When Bi2GeSe4 [R-3m] (at 1 GPa) is calculated with rVV10, the atomic volume is 27.5 Å³ per atom.
We ran GGA-PBEsol on SrLaRu2Sn2 [P4mm] and found that its in-plane ρ0 × λ (⊥ c) is 22.11 10⁻¹⁶ Ω m², its (ρλ)_c is 25.27 10⁻¹⁶ Ω m², its Poisson's ratio (Hill) is 0.296, its isotropic aggregate VP is 3.683 km s⁻¹, its polycrystalline transverse sound velocity is 1.983 km s⁻¹ and its Debye temperature derived from elastic moduli is 225.6 K.
When CNNbTa [P6_3mc] is calculated with GGA-PBEsol (remark: without LO-TO splitting), the top zone-centre optical mode is 738 cm-1.
We ran PET-OMAD-S+D3(BJ) (machine-learned potential) on B2S4Sr [Cccm] and found that its lowest zone-center optical phonon frequency (negative if imaginary) is 48.83 cm-1, its mean phonon thermal conductivity κph at a temperature of 300 K is 7.265 W/(m K) and its average κL at 300 K (isotopically pure) is 7.484 W/(m K).
When C2SnV3 [P6_3/mmc] is calculated with MS0, the calculated energy band gap is 0.00 eV.
When ScPd2Al3 [P6/mmm] is calculated with HSE (remark: without LO-TO splitting), the top zone-centre optical mode is 491 cm-1.
When CuRh5 [P4/mmm] (at 4 GPa) is calculated with r²SCAN, the calculated energy band gap is 0.00 eV.
When CuP3Pb2 [Imm2] is calculated with vdW-DF2, the DOS within ~0.2 eV of EF is 0.272 states/eV per atom.
When NbPd4Ti [Cmmm] is calculated with WC, the calculated energy band gap is 0.00 eV.
When K2Be2PAs [P-6m2] is calculated with GGA-PBEsol, the Debye temperature derived from elastic moduli is 428.5 K.
When Ba2IrZnO6 [Fm-3m] (at 6 GPa) is calculated with MS-B86bl (remark: not the ground state), the net magnetization is 0.30 Bohr magnetons per atom.
When Au3SiSr2 [R-3m] is calculated with r2SCAN+rVV10, the atomic volume is 21.6 Å³ per atom.
When Ag2PbBr4 [C2/m] is calculated with HSE, the calculated energy band gap is 3.42 eV.
When ordered Mg0.25Cd0.25Hg0.5Te [I-42m] is calculated with PET-OMAD-S (machine-learned potential), the VRH shear modulus G is 9.47 GPa, the isotropic Young's modulus in the Voigt–Reuss–Hill (VRH) scheme is 26.20 GPa, the elastic modulus C11 is 43.68 GPa, the elastic modulus C12 is 34.36 GPa, the elastic modulus C13 is 33.98 GPa and the elastic modulus C33 is 44.03 GPa.
When CCo2 [Pnnm] (-2.25% biaxial strain in the (001) plane) is calculated with r²SCAN (remark: without LO-TO splitting), the top zone-centre optical mode is 740 cm-1.
When stibnite (S3Sb2) (+1% uniaxial strain along [001]) is calculated with TM, the calculated energy band gap is 1.35 eV. Experiment gives unstrained S3Sb2 (orthorhombic stibnite, Pnma) a band gap of 1.7 eV (single crystal, optical absorption).
When ordered Hg0.4Cd0.6S0.8Se0.2 [R3m] (+1% biaxial strain in the (0001) plane) is calculated with r²SCAN, the strain energy Es is 1.474 meV atom⁻¹ and the average in-plane normal stress (+ tensile, − compressive) is 0.891 GPa.
We ran r²SCAN on Br2ClI3Rb2Zr [Cm] (+3% uniaxial strain along [001]) (remark: without LO-TO splitting) and found that its top zone-centre optical mode is 295 cm-1.
We ran r²SCAN on Ti3NbGa2N2 [P3m1] and found that its lowest zone-center optical phonon frequency (negative if imaginary) is 94.04 cm-1.
We ran GGA-PBEsol on Cu2LiS4V [P-42m] and found that its elastic modulus C33 is 39.20 GPa, its elastic modulus C44 is 5.12 GPa and its Poisson's ratio (Hill) is 0.286.
We ran GGA-PBEsol on Cd2Sn2AsP2Sb [C2] and found that its lowest zone-center optical phonon frequency (negative if imaginary) is 43.84 cm-1.
When CuHf2Nb2 [I4/mmm] is calculated with r²SCAN, the density is 11.03 g cm⁻³, the average nearest-neighbor distance is 2.826 Å, the a is 3.320 Å, the c-axis length is 16.56 Å and the Cu-site bond length averaged over the 8 nearest neighbours is 2.845 Å.
We ran GGA-PBEsol on AgSn2 [P63/mmc] and found that its atomic volume is 23.1 Å³ per atom.
When CdSiN2 [I-42d] is calculated with GGA-PBEsol, the VRH shear modulus G is 91.06 GPa, the isotropic Young's modulus in the Voigt–Reuss–Hill (VRH) scheme is 235.3 GPa, the elastic modulus C11 is 294.1 GPa, the elastic modulus C12 is 129.9 GPa and the elastic modulus C13 is 156.5 GPa.